When LaZr₂CN₂ (space group #164) is calculated with DFT (r2SCAN), the volume per atom is 14.1 A^3/atom.

When Bi12ZnGa11O48 (space group Cmmm) is calculated with hybrid DFT (HSE06), the volume per atom is 11.7 A^3/atom.

When Ca₂Zr₃O₈ (space group #12) is calculated with hybrid DFT (HSE06), the volume per atom is 13.6 A^3/atom.

When RuTeSe (space group #198) is calculated with DFT (r2SCAN), the volume per atom is 20.0 A^3/atom.

When Pd₉Zn₉Si₂ (space group #14) is calculated with DFT (r2SCAN), the volume per atom is 14.5 A^3/atom.

We ran DFT (r2SCAN) on MgTa₂O₆ (space group #162) and found that its volume per atom is 11.6 A^3/atom. Measurements on MgTa2O6 (P42/mnm) find a volume of 11.38 Å³/atom (diffraction).

We ran r²SCAN+U on ordered Cs₀.₅Li₁.₅Ni₅TeO₉ (space group #12) and found that its volume per atom is 11.6 A^3/atom.

We ran DFT (r2SCAN) on MgHf₂TiN₄ (space group #152) and found that its volume per atom is 10.8 A^3/atom.